Simulation summary

Al$_{2}$Ga$_{4}$N$_{4}$SbP in Cm, no. 8 by DFT (PBE) -> computed band gap 0.00 eV
IrPt in P4/mmm by DFT (PBEsol) -> volume 14.5 Å³ per atom
Pb$_{2}$TaScGe$_{2}$ in C2, no. 5 by DFT (PBE) -> volume 21.2 Å³ per atom
ordered In$_{0.5}$Ga$_{0.25}$Al$_{0.25}$N (11$\bar{2}$0) in R3m, no. 160, 6.7 Å thin film by DFT (PBE) -> computed smallest direct gap 0.972 eV
CuPt-ordered InSb$_{0.5}$As$_{0.5}$ (11$\bar{2}$0), 9.1 Å thin film by MACE-MPA-0+D3(BJ) (machine-learned potential) -> surface energy 0.57 J/m²
In2GaAlAs3N in Pm, monoclinic by DFT (PBE) -> volume 22.7 Å³ per atom
NiCoAs$_{2}$ (11$\bar{2}$0) in P$\bar{3}$m1, no. 164, 5.4 Å thin film by DFT (PBEsol) -> work function 4.78 eV
BiSbTe$_{3}$ in R3m, no. 160, two-dimensional (2D) nanosheet, 3 layers thick by PBE+D3(BJ) -> computed band gap 0.36 eV
ordered In$_{0.5}$Ga$_{0.5}$As$_{0.75}$Sb$_{0.125}$P$_{0.125}$ in Pm, no. 6 by HSEsol (remark: doubtful: it includes the strain energy of another functional's geometry) -> energy of mixing from In2Ga2As3Sb and In2Ga2As3P in the R3m structure 7.664 meV/atom
SiGe7 in Cm, neutral Ge interstitial, 32-atom cell by DFT (PBEsol) -> density of states within about 0.4 eV of the Fermi level 0.209 states/eV per atom
In$_{6}$N$_{2}$As$_{3}$Sb in P3m1, no. 156, neutral point defect V$_\text{As}$ (site 3 of 3), 36-site supercell, all Δμ = 0 relative to the elemental phases by MACE-MPA-0 (machine-learned potential) -> formation energy 1.53 eV
cristobalite-like BPO$_{4}$, point defect Si$_\text{B}$, site fraction 1/5 by optB88-vdW (remark: doubtful: it includes the strain energy of another functional's geometry) -> substitution energy 4.27 eV
zinc-blende Si$_{0.5}$Ge$_{0.5}$ (110), d$_{slab}$ = 21.5 Å, hydrogen termination by LAK -> ionization energy 4.67 eV
ordered Mg$_{0.5}$Zn$_{0.5}$Te (110) in Pmc2$_{1}$, no. 26, 3.9 Å thin film by HSE06@PBE -> computed smallest direct gap 3.219 eV
GaInS$_{3}$ in R3c, no. 161 by MACE-MPA-0 (machine-learned potential) -> volume 20.8 Å³ per atom
EuIn2Bi2 in P-3m1 by DFT (PBEsol) -> lowest optical phonon at the zone centre (negative if imaginary) 19.13 cm⁻¹
WSSe, Br substituting for S in a sheet, 1 in 12 by DFT (PBEsol) -> lattice constant a 3.209 Å, height between the outermost atoms 3.530 Å, mean distance from the doped site to its 3 nearest neighbours 2.626 Å, change in area per atom 0.042 %
ordered Hg$_{0.5}$Zn$_{0.5}$Te in P$\bar{4}$m2, no. 115, neutral point defect Zn$_\text{i}$, 32-site supercell, all Δμ = 0 relative to the elemental phases by DFT (PBEsol) -> formation energy 1.75 eV
NbCoO$_{4}$ in C2/m, no. 12 by DFT (PBEsol) -> lattice constant a 12.09 Å, lattice constant b 3.779 Å, lattice constant c 6.415 Å, density 5.138 g/cm³, mean distance to the nearest neighbour 1.844 Å, β of the conventional cell 107.8 °; vs observed: a = 12.129, b = 3.749, c = 6.512 Å (on the paper's own axes)
TiSiO4 in Cmmm, (100) surface, 15.7 Å film by SevenNet-l3i5 (machine-learned potential) -> surface energy 0.68 J/m²
Al$_{5}$Mo in P6$_{3}$22, no. 182 by DFT-LDA -> density of states within about 0.4 eV of the Fermi level 0.196 states/eV per atom
AuCsO (100) in Cmcm, no. 63, 5.8 Å thin film by r2SCAN meta-GGA -> surface energy 0.22 J/m²
ordered AlP$_{0.5}$Sb$_{0.5}$ (11$\bar{2}$0) in R3m, no. 160, 18.5 Å thin film by DFT (PBE) (remark: doubtful: it includes the strain energy of another functional's geometry) -> surface energy 0.54 J/m²
orthorhombic PdS$_{2}$ (010) in Pbca, no. 61, 11.2 Å thin film by DFT (PBE) (remark: doubtful) -> work function 4.73 eV
Sc3Ga2N5 in I4/mmm, (110) surface, 6.6 Å film by DFT (PBE) -> ionization energy 3.72 eV
B1 InN (001), 11.6 Å thin film by DFT (PBE) (remark: doubtful) -> density of states within about 0.2 eV of the Fermi level 0.066 states/eV per atom
Ni$_{2}$CoS$_{4}$ in Fddd, no. 70, point defect Al$_\text{Co}$, site fraction 1/4 by r2SCAN meta-GGA -> substitution energy -0.92 eV
HfSiC$_{2}$ (11$\bar{2}$0) in R3m, no. 160, 6.6 Å thin film by DFT-LDA -> ionization energy 3.86 eV
ZrNF (001) in P2$_{1}$/c, no. 14, 7.9 Å thin film by DFT (PBEsol) -> ionization energy 2.99 eV
Al$_{2}$ScYN$_{4}$ in Cmmm, no. 65 by DFT (PBE) (remark: doubtful) -> mean electronic relative permittivity 9.412, long-wavelength refractive index (mean over directions) 3.068
Si4Ge3C in R3m, Co substituting for Si (site 2 of 2), under +3% of biaxial strain in the (111) plane, 1 in 16 by DFT (PBE) -> density of states within about 0.4 eV of the Fermi level 0.190 states/eV per atom
L12 Ni$_{3}$Pt (111) in Pm$\bar{3}$m, no. 221, 6.3 Å thin film by WC -> density of states within about 0.2 eV of the Fermi level 1.873 states/eV per atom, spin polarisation near the Fermi level -73.87 %, largest spin moment on one atom 0.836 μB